## ordered CdTe0.2S0.8 [#82]
HSE results
theoretical VBM–CBM gap: 1.91 eV
experiment: CdTe0.2S0.8 (alloy, wurtzite, P63mc): optical gap 2.0 eV (film, direct allowed transition, optical transmission)

## Y2MoO6 [#19]
HSE results
theoretical VBM–CBM gap: 3.93 eV

## SbAs3Te6 [#8]
HSE results
theoretical VBM–CBM gap: 0.70 eV

## SrPdIn3 [#107]
r²SCAN results
theoretical VBM–CBM gap: 0.00 eV

## Sc2TeSe2 [Fddd]
r2SCAN+rVV10 results
theoretical VBM–CBM gap: 0.33 eV

## KNbS2 [#194]
HSE results
theoretical VBM–CBM gap: 1.36 eV

## Li3AgCl4 [#31]
HSE results
theoretical VBM–CBM gap: 5.20 eV

## Ba2CuO2Cl [#166]
HSE results
theoretical VBM–CBM gap: 3.88 eV

## HfWO4 [#13]
HSE results
theoretical VBM–CBM gap: 1.41 eV

## Al2Si2O7 [#15]
HSE results
theoretical VBM–CBM gap: 7.19 eV

## SiAsSe [#12]
HSE results
theoretical VBM–CBM gap: 1.59 eV

## MgGa2Te2S2 [#166]
HSE results
theoretical VBM–CBM gap: 2.20 eV

## ScGaO3 [#185]
G0W0 with spin-orbit coupling results
theoretical VBM–CBM gap: 5.52 eV

## ordered Mg0.25Cd0.75S [#215]
r²SCAN results
theoretical VBM–CBM gap: 2.09 eV

## stannite-type CuZn2InSe4
HSE results
theoretical VBM–CBM gap: 1.44 eV

## Ni5O6 [C2/m]
r2SCANh results
theoretical VBM–CBM gap: 1.16 eV

## WC-type HfS [P-6m2]
r²SCAN results
theoretical VBM–CBM gap: 0.00 eV

## NbV3O8 [Cm]
HSE results
theoretical VBM–CBM gap: 2.37 eV

## RbYMnWO6 [#4]
HSE results
theoretical VBM–CBM gap: 3.26 eV

## La3Ge [#86]
GGA-PBEsol results
theoretical VBM–CBM gap: 0.00 eV

## AgIn3Sb2Te2 [#5]
HSE results
theoretical VBM–CBM gap: 0.51 eV

## Cd2Sn2As3P [#5]
HSE results
theoretical VBM–CBM gap: 0.45 eV

## La3N2Cl3 [#65]
HSE results
theoretical VBM–CBM gap: 2.98 eV

## BaSc2Si3O10 [P21/m]
HSE results
theoretical VBM–CBM gap: 6.84 eV

## chalcopyrite MgSnP2
G0W0 with spin-orbit coupling results
theoretical VBM–CBM gap: 2.28 eV

## Ca2ZrSi4O12 [#11]
HSE results
theoretical VBM–CBM gap: 6.74 eV

## Ni5Pt2 [C2/m]
r²SCAN results
theoretical VBM–CBM gap: 0.00 eV

## monoclinic ferric arsenate
r²SCAN results
theoretical VBM–CBM gap: 2.22 eV

## Cu2Ga2Te3Se [#5]
r²SCAN results
theoretical VBM–CBM gap: 0.63 eV

## Rb2MnF6 [P63mc]
r2SCAN+U results
theoretical VBM–CBM gap: 4.13 eV

## gamma-trititanium pentoxide [#15]
r²SCAN results
theoretical VBM–CBM gap: 0.00 eV
experiment: Ti3O5 (C2/m): band gap 0.3 eV (single crystal, 295 K, onset of optical conductivity from polarized reflectivity)

## Li3TbTe3 [R-3]
HSE results
remark: 4f levels left out
theoretical VBM–CBM gap: 2.47 eV